DFT results

Task: estimate the DFT (r2SCAN) result for the (211) facet of intermetallic CaIn (Pm-3m, #221).
Answer: work function Φ 3.3 eV

Q: What does DFT (r2SCAN) give for the (041) surface of HoCoAl2 (Cmcm) (no spin)?
A: The work function Φ is 3.7 eV.

Q: What does DFT (r2SCAN) give for the (11-1) facet of lanthanum titanium nitride (La2TiN3) (C2/c, #15)?
A: The surface energy is 1.2 J/m².

Task: estimate the DFT (r2SCAN) result for titanium molybdenum nitride (Ti3MoN4) (Pm-3m, #221).
Answer: density 6.37 g/cm3, signed distance to the hull of all other phases (positive above) 95 meV/atom, cohesive energy of the solid 6.35 eV per atom and total density of states (TDOS) at EF 0.56 per eV per atom

Q: What does PBEsol+DMFT at 600 K with a fixed double counting give for intermetallic Zr2MoCd (Fm-3m, #225) (double counting: fixed, bands: pbesol, kelvin: 600)?
A: The magnetic-ion contribution to the states at the poorer edge of the DMFT gap (0 if there is no gap or a wide band sets it) is 0.00 %.

Task: estimate the DFT (r2SCAN) result for calcium nickel germanide (CaNi2Ge2) (I4/mmm, #139).
Answer: density 6.15 g/cm3, signed distance to the hull of all other phases (positive above) -43 meV/atom, cohesive energy of the solid 4.39 eV per atom and total density of states (TDOS) at EF 0.59 per eV per atom

Q: What does DFT (r2SCAN) give for the (112) surface of ThMoC2 (Pnma)?
A: The work function Φ is 3.5 eV.

Q: What does DFT (r2SCAN) give for manganese aluminum germanide (Mn2AlGe) (I4mm, #107)?
A: The site magnetic moment (max.) is 3.48 μ_B, the saturation magnetization is 0.06 T and the unsigned degree of spin polarisation at EF is 39 %.

Q: What does DFT (r2SCAN) give for Fe3Co5 (Cmmm)?
A: The density is 8.49 g/cm3, the signed distance to the hull of all other phases (positive above) is 15 meV/atom, the cohesive energy of the solid is 4.85 eV per atom and the total density of states (TDOS) at EF is 0.68 per eV per atom.

Q: What does DFT (r2SCAN) give for Ga2TeSe2 (I4_1md, #109)?
A: The V/N is 29 A^3/atom.
Experimentally, it has a volume of 28.26 Å³/atom (diffraction).

Task: estimate the G0W0 from r2SCAN (with r2SCAN's spin-orbit coupling added) result for silver indium telluride (AgInTe2) (I-42d, #122).
Answer: calculated spin-orbit-corrected G0W0 minimum direct gap 0.81 eV and calculated Eg,dir − Eg (G0W0+SOC) 0.00 eV

Task: estimate the r2SCAN+rVV10 result for Ge2Te3 (P-31m, #162).
Answer: ΔEf 0.0 eV per atom

Q: What does DFT (r2SCAN) give for intermetallic TiRe2 (I4/mmm, #139)?
A: The total magnetic moment per atom is 0.0 μB per atom.

Task: estimate the a photovoltaic cell's simulation (drift-diffusion, with HSE06's gap and AMSET on r2SCAN's bands) result for SiTe (Cmc21) (light: sun, lifetime: 1, gap: HSE06, bands: semilocal).
Answer: PCE under solar illumination 5.5 %, open-circuit voltage (VOC) in sunlight 0.29 V, short-circuit responsivity under the solar spectrum 317 mA/W and FF under sunlight 60 %

Task: estimate the DFT (r2SCAN) result for Ca2Mg5Si8O22F2 (C2/m, #12).
Answer: V/N 12 A^3/atom
In the lab, it shows a volume of 11.51 Å³/atom (diffraction).

Task: estimate the DFT (r2SCAN) result for manganese iron germanide (MnFe4Ge6) (C2, #5).
Answer: ΔEf 0.1 eV per atom

Task: estimate the HSE06+D3 result for perfluoropentacene (C22F14) (C2/m, #12).
Answer: calculated Eg^dir 3.11 eV, density 1.90 g/cm3 and signed distance to the hull of all other phases (positive above) 426 meV/atom
In experiments on C22F14 (P21/c), the optical gap is 1.78 eV (film, spectroscopic ellipsometry).

Q: What does r2SCAN+rVV10 give for NaReO4 (P21/c)?
A: The total magnetic moment per atom is 0.0 μB per atom.

Task: estimate the hybrid DFT (HSE06) result for β-MoSi2 (P6222).
Answer: calculated Eg^dir 1.11 eV

Task: estimate the DFT (r2SCAN) result for yttrium gallium arsenide (Y2GaAs) (Cmcm, #63).
Answer: density 5.46 g/cm3, signed distance to the hull of all other phases (positive above) 15 meV/atom, cohesive energy of the solid 4.76 eV per atom and total density of states (TDOS) at EF 0.38 per eV per atom

Task: estimate the r2SCAN+DMFT at 600 K with a fixed double counting result for titanium tantalum carbide (TiTa2C3) (P-3m1, #164) (double counting: fixed, bands: r2scan, kelvin: 600).
Answer: magnetic-ion contribution to the states at the poorer edge of the DMFT gap (0 if there is no gap or a wide band sets it) 0.00 %

Q: What does r2SCAN+rVV10 give for Ag2CuTaTe4 (P-42m)?
A: The total magnetic moment per atom is 0.0 μB per atom.

Task: estimate the DFT (r2SCAN) result for scandium cobalt boride (Sc2Co21B6) (Fm-3m, #225).
Answer: V/N 10 A^3/atom

Task: estimate the r2SCAN+U result for Ba2NpMoO6 (I4/m).
Answer: ΔEf -3.1 eV per atom